formula & space group & case & method & remark & result & experiment \\
\hline
tetragonal LiAgIn2Se4 & I-4, tetragonal & - & DFT-PBEsol & - & volume per atom 26.5 Å³/atom & - \\
monoclinic CrTa2O7 & Cm, monoclinic & - & PBE+U & - & ΔHf -2.91 eV per atom & - \\
orthorhombic Mo3WS8 & Imm2, orthorhombic & - & DFT-r2SCAN & doubtful & effective mass of electrons 0.57 m_0 & - \\
orthorhombic HfZr4N5 & Immm, orthorhombic & - & DFT-r2SCAN & - & volume per atom 12.0 Å³/atom & - \\
tetragonal PdMnSb & I-4m2, tetragonal & - & DFT-PBEsol & not the ground state & net magnetic moment μ 0.00 μ_B/atom & PdMnSb (C1b, F-43m): saturation moment per atom = 1.32 μB \\
cubic BaLaFe2O6 & Fm-3m, cubic & - & DFT-PBE & - & density of states within about 0.2 eV of the Fermi energy 0.326 states/eV per atom; spin polarization near EF -43.36 %; largest single-site spin moment (m_max) 2.674 Bohr magnetons & - \\
hcp Zn & - & - & PET-OMat-S (machine-learned potential) & - & volume per atom 15.1 Å³/atom & volume = 15.21 Å³/atom (diffraction) \\
trigonal GaSbCl3I3 & P3, trigonal & - & r²SCAN+D3(BJ) & - & direction-averaged hole mass mh (harmonic mean) 1.107 m_0 & - \\
Mg2HgZn3Te6 & P3m1 & - & DFT-PBEsol & - & direction-averaged hole mass mh (harmonic mean) 0.202 m_0 & - \\
VMo2S6 & - & two-dimensional (2D) nanosheet, constrained to the VSn2S6 lattice & DFT-PBE & - & work function 5.84 eV & - \\
monoclinic NiWO4 & P2/c, monoclinic & - & DFT-PBEsol & - & largest single-site spin moment (m_max) 1.531 Bohr magnetons & ordered moment = 2.25 μB (single crystal, for Ni, single-crystal neutron diffraction) \\
zinc blende SiGe & - & -0.8% equibiaxial strain in (110) & DFT-PBE & - & E_strain 1.561 meV/atom; average in-plane stress (tensile positive) -1.429 GPa & - \\